DFT results

## cubic Sr6SnSiNF (F-43m)
SG4 results
enthalpy of formation: -1.06 eV per atom

## monoclinic Ga2Al2B2Sb5P (C2)
PBEsol results
speed of sound (longitudinal, polycrystalline): 4.817 km s⁻¹
vt (polycrystal): 2.710 km s⁻¹
θD^el: 314.1 K

## tetragonal RuNi2Al3 (P4/mmm)
PET-OMAD-S (machine-learned potential) results
C44: 105.6 GPa
isotropic Poisson ratio (VRH): 0.280
speed of sound (longitudinal, polycrystalline): 6.524 km s⁻¹
vt (polycrystal): 3.605 km s⁻¹
θD^el: 518.5 K

## trigonal TiNb5C3 (P31m)
PBEsol results
remark: doubtful: the cell and its end members may not have kept one structure
ΔH_mix relative to Nb2C (P-3m1) and Ti2C (P-3m1): -5.237 meV per atom

## Ni4In5Sn3 (P-43m)
PBEsol results
polycrystalline shear modulus in the Voigt-Reuss-Hill approximation: 42.97 GPa
modulus of elasticity (Hill average): 112.1 GPa
highest Gamma-point phonon wavenumber of the calculated cell: 201.0 cm^-1
isotropic Poisson ratio (VRH): 0.304
speed of sound (longitudinal, polycrystalline): 4.269 km s⁻¹
vt (polycrystal): 2.264 km s⁻¹

## ZnO, -0.8% biaxial strain in the (11-20) plane
HSE06 results
calculated Eg: 2.35 eV
experiment: unstrained ZnO (P63mc): band gap = 3.37 eV (powder, 10 K, photoluminescence)

## monoclinic Mg2Sn4Bi3As (Cm)
TASK results
density of electronic states g(E) within roughly 0.4 eV on either side of the Fermi level: 0.305 states/eV per atom

## tetragonal TaAu (P4/mmm), on the lattice of TaPt
LDA results
density of electronic states g(E) within roughly 0.2 eV on either side of the Fermi level: 0.702 states/eV per atom
avg. Fermi velocity vF: 6.218 10⁵ m/s

## tetragonal Ba2IrZnN (P4/mmm), -1% uniaxial strain along [110]
r2SCAN results
lattice parameter a: 5.797 Å
lattice constant c: 3.770 Å
mass per unit volume: 7.161 g/cm³
mean nearest-neighbour distance: 2.605 Å
smallest first-neighbour distance of barium: 2.898 Å
longest Ba bond length in the first coordination shell: 2.898 Å

## tetragonal IrIn6 (P4/mmm), +3% biaxial strain in the (110) plane
r2SCAN results
density of electronic states g(E) within roughly 0.2 eV on either side of the Fermi level: 0.451 states/eV per atom
mean in-plane stress (negative in compression): 2.009 GPa

## cubic ZnCd2 (Fm-3m)
PBEsol results
minimum optical phonon frequency ω_min at the Γ point (imaginary modes negative): 99.82 cm^-1
electron-phonon coupling strength λ: 0.385
electronic mean free path at T = 300 K: 17.23 nm

## monoclinic Mg2SiGe2 (Cm)
r2SCAN results
incompressibility: 55 GPa

## orthorhombic HfNb2Mo3 (Amm2), on the lattice of TiNb2Mo3
PBEsol results
electrical resistivity at 300 K: 11.2 μΩ cm

## orthorhombic Rb2Pt3Se4 (Fmmm)
rSCAN results
CBM effective mass: 0.68 m_0

## tetragonal Zn5AgSi (P4/mmm)
MS-PBEl results
enthalpy of formation: 0.10 eV per atom

## monoclinic TaHf2Mo3Al2 (C2)
N12 results
calculated Eg: 0.00 eV

## orthorhombic La2NiZn (Amm2), +3% biaxial strain in the (001) plane
HSE06 results
minimum optical phonon frequency ω_min at the Γ point (imaginary modes negative): 25.11 cm^-1

## monoclinic Sc6As2PS3 (C2/m)
PET-OMAD-S (machine-learned potential) results
V/N: 18.2 Å³/atom

## rhombohedral MgPb3S3Se (R3m)
PET-MAD-S 1.6 (machine-learned potential) results
enthalpy of formation: -0.90 eV per atom

## hexagonal ZrVP (P-62m)
PBEsol results
calculated Eg: 0.00 eV

## orthorhombic BaSrZnAs2 (Cmc2_1)
PBEsol results
V/N: 27.8 Å³/atom

## rhombohedral ordered Cd0.25Zn0.75Te (R3m), +1.5% uniaxial strain along [11-20]
r2SCAN results
minimum optical phonon frequency ω_min at the Γ point (imaginary modes negative): 28.54 cm^-1

## tetragonal IrGe2 (I4/mcm)
HSE06 results
enthalpy of formation: -0.24 eV per atom

## SrGaAlS4 (P4/nbm)
r2SCAN results
enthalpy of formation: -1.54 eV per atom

## orthorhombic CdBe2STe2 (C222)
HISS results
CBM effective mass: 0.28 m_0

## monoclinic Na2LaSbTe4 (P2/m)
PET-OMat-S (machine-learned potential) results
minimum optical phonon frequency ω_min at the Γ point (imaginary modes negative): 32.72 cm^-1

## AuSbAs2 (I-42d)
HISS results
V/N: 26.4 Å³/atom

## orthorhombic MgSiPBi (I2_12_12_1)
BEEF-vdW results
incompressibility: 47 GPa

## tetragonal Cs2MoBr5 (P4/mmm)
HISS results
remark: not the ground state
incompressibility: 11 GPa

## triclinic TeSe3O (P1)
r2SCAN results
hole conductivity effective mass (directional harmonic mean): 1.071 m_0

## orthorhombic Ti2CN (Pmma)
r²SCAN+SOC results
enthalpy of formation: -1.32 eV per atom

## orthorhombic BaAg2GaSn (Imm2)
HSE06 results
calculated Eg: 0.00 eV